DFT results

Calculations on Ca35ZrN12Te18 [No. 1] with r2SCAN+rVV10 yield a ΔHf of -1.55 eV per atom. Calculations on LaMnSb2 [No. 129] with r2SCAN+rVV10 (remark: the magnetic order is undecided) yield a net spin moment of 0.00 μ_B/atom. With r2SCAN+rVV10, we obtain for Ba3Sn2As4 [No. 14] an average volume per atom of 32.8 A^3/atom. In the lab, Ba3Sn2As4 (P21/c) shows a volume of 32.65 Å³/atom (diffraction). With r²SCAN, we obtain for the KZrS2 (0001) surface [No. 166] a surface energy γ of 0.55 J m-2.